Calculated properties

## tetragonal Zn₂SiTe₄ [I-42m]
MACE-MPA-0 (machine-learned potential) results
bulk modulus B0: 29 GPa

## hexagonal Mg₇P₃ (magnesium phosphide) [P6₃mc]
PET-OMat-S (machine-learned potential) results
bulk modulus B0: 47 GPa

## rhombohedral TiMoS₃Se [R3m]
r²SCAN+D3(BJ) results
bulk modulus B0: 52 GPa

## hexagonal HfPtSi (hafnium platinum silicide) [P-62m], fixed TiPtSi cell
DFT-PBEsol results
bulk modulus B0: 292 GPa

## rhombohedral La₃S₄ (lanthanum sulfide) [R-3m]
r²SCAN+rVV10 results
bulk modulus B0: 36 GPa
experiment: La3S4 (I-43d): bulk modulus 71.3 GPa (experimental value quoted in Table 1)

## trigonal Sn₂As₂Se₅ [P-3m1]
MACE-MPA-0+D3(BJ) (machine-learned potential) results
bulk modulus B0: 38 GPa

## AgSbTe2 [Cmmm]
PET-MAD-S 1.6 (machine-learned potential) results
bulk modulus B0: 49 GPa
experiment: AgSbTe2 (rocksalt (B1), disordered Ag/Sb, Fm-3m): bulk modulus 45 GPa (powder, 300 K, high-pressure X-ray diffraction)

## MoCo7 [P-6m2]
DFT-r2SCAN results
remark: doubtful
bulk modulus B0: 206 GPa

## tetragonal Cs₂ScI₅ (cesium scandium iodide) [P4/mmm]
DFT-PBEsol results
bulk modulus B0: 10 GPa

## cubic ZrMnRhGe (zirconium manganese rhodium germanide) [F-43m], fixed TiMnRhGe cell
PET-OMat-S+D3(BJ) (machine-learned potential) results
bulk modulus B0: 333 GPa

## tetragonal Pd₉Ni₂Te (palladium nickel telluride) [P4/mmm]
MACE-MPA-0 (machine-learned potential) results
bulk modulus B0: 145 GPa

## tetragonal SrMg₂AlGe (strontium magnesium aluminum germanide) [I4mm]
PET-MAD-S 1.6 (machine-learned potential) results
bulk modulus B0: 43 GPa

## La4InGaN2 [P-6m2], on the lattice of Sc4InGaN2
MACE-MPA-0 (machine-learned potential) results
bulk modulus B0: 265 GPa

## Fe5Pt4Mn [P4/mmm]
DFT-PBEsol results
bulk modulus B0: 203 GPa

## trigonal Mo₃Co₂NiSi₃ (molybdenum cobalt nickel silicide) [P3m1]
DFT-r2SCAN results
bulk modulus B0: 204 GPa

## trigonal V-Al-Sn compound V₆AlSn [P3]
PET-MAD-S 1.6 (machine-learned potential) results
bulk modulus B0: 155 GPa

## tetragonal In-Y-Pd compound InY₂Pd₃ [P4/mmm]
DFT-HSE06 results
bulk modulus B0: 98 GPa

## cubic Zn-Cu compound ZnCu₇ [Fm-3m]
DFT-r2SCAN results
bulk modulus B0: 154 GPa

## hexagonal Y-Ru-Li compound YRu₂Li₃ [P6/mmm]
DFT-HSE06 results
bulk modulus B0: 69 GPa

## triclinic Cd₃P₂O₈ [P-1]
MACE-MPA-0 (machine-learned potential) results
bulk modulus B0: 58 GPa

## tetragonal CaLaFe₄Si₄ (calcium lanthanum iron silicide) [P4/mmm], fixed CaLaFe₄Ge₄ cell
DFT-PBEsol results
bulk modulus B0: 73 GPa

## rhombohedral Mg-Os-Ga compound Mg₂OsGa₃ [R-3m]
SevenNet-l3i5 (machine-learned potential) results
bulk modulus B0: 110 GPa

## orthorhombic NbIrSi (niobium iridium silicide) [Imma]
MACE-MPA-0 (machine-learned potential) results
bulk modulus B0: 241 GPa

## Pt3Cu2 [R-3m]
DFT-PBEsol results
bulk modulus B0: 238 GPa

## trigonal SrNiTeO₆ [P312]
DFT-PBEsol results
bulk modulus B0: 107 GPa

## orthorhombic Mn₄RuGe (manganese ruthenium germanide) [Cmmm]
MACE-MPA-0 (machine-learned potential) results
bulk modulus B0: 150 GPa

## triclinic Ba₂HfBiO₆ (barium hafnium bismuth oxide) [P-1]
MACE-MPA-0 (machine-learned potential) results
remark: doubtful
bulk modulus B0: 128 GPa

## FeSi-type PdAl
PET-OMAD-S (machine-learned potential) results
bulk modulus B0: 151 GPa

## tetragonal HfRh₄Zn₂Si (hafnium rhodium zinc silicide) [P4/mmm]
DFT-PBEsol results
bulk modulus B0: 219 GPa

## trigonal MgCdZn₂O₄ (magnesium cadmium zinc oxide) [P3m1]
MACE-MPA-0 (machine-learned potential) results
bulk modulus B0: 110 GPa

## tetragonal Fe-Ir-In compound FeIr₄In₃ [P4/mmm], fixed FeIr₄Al₃ cell
MACE-MPA-0 (machine-learned potential) results
bulk modulus B0: 450 GPa

## tetragonal Re-Pd-Co compound RePd₂Co [I4/mmm]
DFT (LDA) results
bulk modulus B0: 303 GPa